Q: What does GFN1-xTB (tight binding) give for monoclinic NbTi₃O₈ (P2/m) (ε_biax = -0.5% in the (010) plane)?
A: The electronic density of states near the Fermi level (within about 0.4 eV) is 0.344 states/eV per atom, the elastic strain energy is 0.403 meV per atom and the avg. in-plane stress (+ = tension) is -1.236 GPa.

Q: What does DFT (PBEsol) give for tetragonal CoPt₂Ni₃Si₆ (P4mm) (ε_biax = +0.5% in the (001) plane)?
A: The electronic density of states near the Fermi level (within about 0.4 eV) is 0.298 states/eV per atom, the elastic strain energy is 0.608 meV per atom and the avg. in-plane stress (+ = tension) is 1.621 GPa.

Task: estimate the DFT (PBE) result for orthorhombic HfZr₅Ti₄Si₆ (Amm2) ((001) biaxial strain, ε∥ = +3%, ε⊥ = 0).
Answer: electronic density of states near the Fermi level (within about 0.4 eV) 0.664 states/eV per atom, elastic strain energy 27.65 meV per atom and avg. in-plane stress (+ = tension) 8.419 GPa

Q: What does DFT (PBEsol) give for monoclinic Ta₅TiC₆ (C2/m) (ε_biax = +3% in the (001) plane)?
A: The electronic density of states near the Fermi level (within about 0.4 eV) is 0.327 states/eV per atom, the elastic strain energy is 36.77 meV per atom and the avg. in-plane stress (+ = tension) is 17.59 GPa.

Task: estimate the LAK result for trigonal Pb₂Ge₅Si₅ (P3m1) (ε_biax = -0.8% in the (0001) plane).
Answer: electronic density of states near the Fermi level (within about 0.4 eV) 0.070 states/eV per atom

Task: estimate the r²SCAN+rVV10 result for rhombohedral Sn₆GePb₉ (R3m).
Answer: electronic density of states near the Fermi level (within about 0.4 eV) 0.244 states/eV per atom

Task: estimate the DFT (PBE) result for tetragonal TiTaNbCo₉ (P4mm).
Answer: electronic density of states near the Fermi level (within about 0.4 eV) 1.191 states/eV per atom

Task: estimate the optB88-vdW result for trigonal WVS₂Se₂ (P3m1).
Answer: electronic density of states near the Fermi level (within about 0.4 eV) 0.302 states/eV per atom, spin polarisation in the vicinity of the Fermi level -22.72 % and highest spin moment of any atom 0.866 Bohr magnetons

Task: estimate the DFT (PBEsol) result for La3Ti2AlO9 (P-3m1).
Answer: electronic density of states near the Fermi level (within about 0.4 eV) 0.324 states/eV per atom, spin polarisation in the vicinity of the Fermi level 13.16 % and highest spin moment of any atom 0.385 Bohr magnetons

Q: What does DFT (PBEsol) give for trigonal AlBN₂ (P3m1) (at 4.5 GPa) (remark: doubtful)?
A: The electronic density of states near the Fermi level (within about 0.4 eV) is 0.257 states/eV per atom.

Q: What does DFT (PBEsol) give for orthorhombic TaWN₂ (Pmm2) (ε_biax = +0.75% in the (001) plane)?
A: The electronic density of states near the Fermi level (within about 0.4 eV) is 0.389 states/eV per atom.

Task: estimate the DFT (PBE) result for trigonal PbSi₇C₄Ge₄ (P3m1).
Answer: electronic density of states near the Fermi level (within about 0.4 eV) 0.268 states/eV per atom

Task: estimate the DFT (PBEsol) result for orthorhombic Hf₂ZrNbO₈ (Amm2) (ε_biax = +0.5% in the (010) plane) (remark: doubtful: the average over energy may be far from the value at the Fermi level itself, and can even change the other way).
Answer: electronic density of states near the Fermi level (within about 0.4 eV) 0.304 states/eV per atom

Q: What does AM05 give for orthorhombic TiTaCo₂Si₂ (Pmn2₁) (uniaxially strained by +0.5% along [001])?
A: The electronic density of states near the Fermi level (within about 0.4 eV) is 0.640 states/eV per atom.

Task: estimate the LAK result for Al3V3As8 (R3).
Answer: electronic density of states near the Fermi level (within about 0.4 eV) 0.260 states/eV per atom, spin polarisation in the vicinity of the Fermi level 89.69 % and highest spin moment of any atom 2.366 Bohr magnetons

Task: estimate the DFT (PBEsol) result for HfZr4V2N7 (Cm) (+2% biaxial strain in the (001) plane, other dimensions held).
Answer: electronic density of states near the Fermi level (within about 0.4 eV) 0.447 states/eV per atom, elastic strain energy 16.37 meV per atom and avg. in-plane stress (+ = tension) 11.59 GPa

Task: estimate the DFT (PBE) result for PbSi2Ge3 (I-4m2) (Imm2 order).
Answer: electronic density of states near the Fermi level (within about 0.4 eV) 0.134 states/eV per atom and relative energy E_rel (reference: I4̄m2 ordering) 0.000 meV per atom

Task: estimate the DFT (PBE) result for SbB5P6 (Amm2) (on the lattice of AlB5P6).
Answer: electronic density of states near the Fermi level (within about 0.4 eV) 0.287 states/eV per atom

Q: What does GFN1-xTB (tight binding) give for rhombohedral Sn₂Si₅C₂Ge₅ (R3m) (uniaxially strained by +2% along [0001])?
A: The electronic density of states near the Fermi level (within about 0.4 eV) is 0.167 states/eV per atom.

Task: estimate the DFT (PBEsol) result for orthorhombic HfTi₃V₂N₆ (Pmm2).
Answer: electronic density of states near the Fermi level (within about 0.4 eV) 0.556 states/eV per atom

Task: estimate the DFT (PBEsol) result for monoclinic Sn₃Ge₇C₂ (Cm) (remark: doubtful).
Answer: electronic density of states near the Fermi level (within about 0.4 eV) 0.164 states/eV per atom

Q: What does WC give for one-dimensional long-period superstructure PdCu3 (P4/mmm)?
A: The electronic density of states near the Fermi level (within about 0.4 eV) is 0.303 states/eV per atom.

Task: estimate the DFT (PBEsol) result for L10 FePd (P4/mmm) (spins ferromagnetic).
Answer: electronic density of states near the Fermi level (within about 0.4 eV) 0.741 states/eV per atom, spin polarisation in the vicinity of the Fermi level -57.77 % and highest spin moment of any atom 2.878 Bohr magnetons
As measured, FePd (P4/mmm) has an ordered moment of 3.01 μB (for Fe, extrapolated from room temperature to 0 K, by neutron diffraction).

Task: estimate the PBE+SOC result for trigonal TiTa₂V₅C₄ (P3m1).
Answer: electronic density of states near the Fermi level (within about 0.4 eV) 0.632 states/eV per atom

Task: estimate the DFT (PBEsol) result for μ-Nb₇Co₆ ((0001) biaxial strain, ε∥ = +2%, ε⊥ = 0).
Answer: electronic density of states near the Fermi level (within about 0.4 eV) 1.101 states/eV per atom, elastic strain energy 17.08 meV per atom and avg. in-plane stress (+ = tension) 9.584 GPa

Task: estimate the DFT-LDA result for InB2N3 (R32).
Answer: electronic density of states near the Fermi level (within about 0.4 eV) 0.279 states/eV per atom

Task: estimate the DFT (r2SCAN) result for trigonal Hf₅MoCN₅ (P3m1) (at 8 GPa).
Answer: electronic density of states near the Fermi level (within about 0.4 eV) 0.330 states/eV per atom

Q: What does DFT (PBEsol) give for monoclinic ZrNbTi₂Ge₂Si₆ (C2)?
A: The electronic density of states near the Fermi level (within about 0.4 eV) is 0.279 states/eV per atom.

Q: What does LAK give for trigonal In₂AlP₃ (P3̄m1) (P3̄m1-ordered, unlike-pair fraction 17%)?
A: The electronic density of states near the Fermi level (within about 0.4 eV) is 0.327 states/eV per atom.

Task: estimate the DFT (PBEsol) result for hexagonal Sn₄C₃Ge (P6₃mc).
Answer: electronic density of states near the Fermi level (within about 0.4 eV) 0.187 states/eV per atom

Task: estimate the DFT (PBE) result for monoclinic Sn₃Sb₂Te₆ (C2/m).
Answer: electronic density of states near the Fermi level (within about 0.4 eV) 0.342 states/eV per atom

Q: What does DFT (PBE) give for monoclinic Ga₄Al₂N₃P₃ (Cm) (ε_biax = -4.5% in the (100) plane)?
A: The electronic density of states near the Fermi level (within about 0.4 eV) is 0.040 states/eV per atom.